Calculated properties

1. Bi2Pd [P-3m1]: r2SCAN+rVV10 volume 26 Å³/atom [expt.: Bi2Pd (I4/mmm): volume = 24.46 Å³/atom (diffraction)]
2. Cu2Se4SnSr [Ama2]: r2SCAN+rVV10 magnetic moment 0.0 μB/atom
3. SmTaO4 [C2/c]: HSE (remark: 4f levels left out) calculated least direct gap 5.89 eV [expt.: optical gap = 3.68 eV (diffuse reflectance)]
4. As3Cs2Ni3 [P-6m2]: r2SCAN+rVV10 volume 24 Å³/atom
5. vacancy-ordered double perovskite Br6Cs2Pt: r2SCAN+rVV10 volume 33 Å³/atom
6. KNbWO6 [Ima2]: r²SCAN formation energy -2.6 eV/atom
7. PbZn(BO3)2 [R-3]: HSE magnetic moment 0.0 μB/atom
8. Cu2LiS4V [P-42m]: HSE calculated band gap 1.9 eV
9. PrPtSb [P63mc]: r²SCAN (remark: 4f moments left out) magnetic moment 0.0 μB/atom
10. GaRhO3 [P63/mmc]: r²SCAN electronic permittivity by r2SCAN 6.23
11. BiMo2NaO8 [I-4]: r²SCAN electronic permittivity 4.84
12. Cd2HfCl6 [P-1]: HSE06+D3 calculated least direct gap 2.71 eV, density 4.50 g/cm³
13. Be4K3O18P5 [C2]: r2SCAN+rVV10 density 2.51 g/cm³, energy above competing phases 28 meV/atom, cohesive energy 5.57 eV/atom
14. B6Lu4O15 [R3]: r²SCAN magnetic moment 0.0 μB/atom
15. O5SeTi [Pnma]: r2SCAN with independent particles and HSE06's gap, at long wavelengths long-wave birefringence by independent particles 0.168, long-wave refractive index by independent particles 1.90
16. Ti2SiN [P63/mmc]: r²SCAN phonon-limited resistivity at 300 K along the best direction 9.64 μΩ cm, ratio of the highest to the lowest resistivity by direction 4.53, phonon-limited resistivity at 77 K by Ziman's formula in r2SCAN 1.15 μΩ cm, rise of the phonon-limited resistivity with temperature at 300 K in r2SCAN 0.434 % per K, Drude lifetime of the electrons at 300 K in r2SCAN 15.4 fs, plasma energy in r2SCAN 4.94 eV
17. Pt7Zn [Fm-3m]: r2SCAN with the coupling to phonons Sommerfeld coefficient γ in r2SCAN 34.32 mJ/(mol K²)
18. CCaN2 [R-3m]: G0W0@r2SCAN (without spin-orbit coupling, for such light atoms) calculated least direct gap by G0W0 with spin-orbit coupling 6.66 eV, calculated excess of the least direct gap over the band gap by G0W0 with spin-orbit coupling 0.70 eV
19. O15Sr5Ta4 [P-3c1]: r²SCAN volume 13 Å³/atom
20. FIrLi2 [P63/mmc]: optB86b-vdW magnetic moment 0.0 μB/atom
21. Li2NaSb [Fm-3m]: HSE static dielectric constant 16
22. AgAlGe [Ama2]: r²SCAN formation energy 0.3 eV/atom
23. SbSeY [P4/nmm]: r²SCAN width of the hyperbolic range of photon energy 0.86 eV, chroma C* 3, lightness L* 66, redness a* 3, yellowness b* 0.00, least plasma energy over polarisations 0.42 eV
24. CuLiPt [P3m1]: GGA-PBE formation energy -0.3 eV/atom